We ran LDA on MnNi2Si [Fm-3m] (remark: doubtful: the average over energy may be far from the value at the Fermi level itself, and can even change the other way) and found that its electronic density of states near the Fermi level (within about 0.4 eV) is 0.673 states/eV per atom.
When Na2VAlO4 [C2/m, #12] (no spin) is calculated with LDA, the electronic density of states near the Fermi level (within about 0.4 eV) is 0.568 states/eV per atom.
We ran rev-vdW-DF2 on AlB5N4P2 [Amm2] and found that its electronic density of states near the Fermi level (within about 0.4 eV) is 0.134 states/eV per atom.
We ran GGA-PBE on Zr2Al3C4 [P63/mmc, #194] (+2% biaxial strain in the (11-20) plane) and found that its electronic density of states near the Fermi level (within about 0.4 eV) is 0.116 states/eV per atom, its strain energy E_s is 11.72 meV per atom and its ⟨σ_∥⟩ (tension positive) is 7.614 GPa.
We ran GGA-PBEsol on Ta5N6 [P63/mcm, #193] (-2% biaxial strain in the (0001) plane) and found that its electronic density of states near the Fermi level (within about 0.4 eV) is 0.266 states/eV per atom, its strain energy E_s is 18.20 meV per atom and its ⟨σ_∥⟩ (tension positive) is -13.72 GPa.
We ran rev-vdW-DF2 on TiSi5C5Sn [P3m1, #156] and found that its electronic density of states near the Fermi level (within about 0.4 eV) is 0.225 states/eV per atom, its spin polarization P close to the Fermi level is 8.79 % and its max. atomic spin moment m_s is 0.154 μ_B.
We ran vdW-DF2 on MnFeNiO4 [Imma, #74] and found that its electronic density of states near the Fermi level (within about 0.4 eV) is 0.315 states/eV per atom, its spin polarization P close to the Fermi level is 86.24 % and its max. atomic spin moment m_s is 3.482 μ_B.
We ran RPBE on manganese bismuth [P63/mmc, #194] (spins ferromagnetic) and found that its electronic density of states near the Fermi level (within about 0.4 eV) is 0.498 states/eV per atom, its spin polarization P close to the Fermi level is -5.50 % and its max. atomic spin moment m_s is 3.636 μ_B. As measured, MnBi (P63/mmc) has an ordered moment of 3.5 μB (single crystal, for Mn, 300 K, single-crystal neutron diffraction).